{"compound": "Sn₂ZrTe₆", "space_group": "C2/m", "method": "r2SCAN+D3(BJ)", "remark": "doubtful: it relaxed to a cell whose proportions differ from the given one's by over 8%", "formation energy [eV/atom]": -0.4}
{"compound": "In2Ga4AlP7", "space_group": "Imm2", "method": "DFT-r2SCAN", "hole mass (harmonic mean over directions) [m_e]": 0.289}
{"compound": "Zr2Co2Ag", "space_group": "Immm", "system": "-0.75% biaxial strain in the (001) plane", "method": "EAM (force field)", "remark": "doubtful: it relaxed to a cell whose proportions differ from the given one's by over 8%", "lowest optical phonon at the zone centre (negative if imaginary) [cm⁻¹]": 27.05}
{"compound": "CdZnO2", "space_group": "P3m1", "method": "DFT-r2SCAN", "lowest optical phonon at the zone centre (negative if imaginary) [cm⁻¹]": 25.08, "mean lattice thermal conductivity at 300 K [W/(m K)]": 5.849, "lattice thermal conductivity across the c axis at 300 K [W/(m K)]": 7.366, "mean lattice thermal conductivity at 300 K with a single isotope of each element [W/(m K)]": 6.015}
{"compound": "RbKCaH4", "space_group": "I4mm", "method": "BEEF-vdW", "electron effective mass [m_e]": 0.85}
{"compound": "Na2BaS2", "space_group": "I4/mmm", "method": "BEEF-vdW", "formation energy [eV/atom]": -1.5}
{"compound": "Zn2OS", "space_group": "I-42d", "system": "-3.6% biaxial strain in the (100) plane", "method": "DFT-PBEsol", "calculated smallest direct gap [eV]": 1.174}
{"compound": "Ba2AlNbO6", "space_group": "Fm-3m", "system": "at 1.5 GPa", "method": "DFT (LDA)", "volume [Å³/atom]": 12}
{"compound": "InAl₃O₄", "space_group": "Amm2", "method": "DFT-PBEsol", "volume [Å³/atom]": 14}
{"compound": "Bi₂Pd₈PtNi", "space_group": "C2/m", "system": "at 3 GPa", "method": "r2SCAN+SOC", "density of states within about 0.4 eV of the Fermi level [states/eV per atom]": 0.809}
{"compound": "BaRhGeSi2", "space_group": "I4mm", "method": "AM05", "density of states within about 0.2 eV of the Fermi level [states/eV per atom]": 0.389}
{"compound": "BaSrAu2P2", "space_group": "P-3m1", "method": "DFT-HSE06", "elastic constant C44 [GPa]": 33.29, "Poisson's ratio (Hill average)": 0.245, "longitudinal speed of sound in a polycrystal [km/s]": 3.916, "transverse speed of sound in a polycrystal [km/s]": 2.276, "elastic Debye temperature [K]": 259.4}
{"compound": "AlN", "space_group": "Fm3̄m", "system": "-2% biaxial strain in the (110) plane", "method": "DFT-r2SCAN", "volume [Å³/atom]": 8, "expt.": "unstrained AlN (P63mc): volume 10.43 Å³/atom (diffraction)"}
{"compound": "NaBaSrO6I", "space_group": "F-43m", "method": "MACE-MPA-0 (machine-learned potential)", "volume [Å³/atom]": 15}
{"compound": "Sr₄TeSe₃", "space_group": "P4/mmm", "method": "r2SCAN+D3(BJ)", "hole mass (harmonic mean over directions) [m_e]": 0.422}
{"compound": "SnBe₂SiAs₄", "space_group": "I4̄", "system": "-1.6% biaxial strain in the (110) plane", "method": "DFT-PBEsol", "remark": "without LO-TO splitting", "highest zone-center phonon [cm-1]": 585}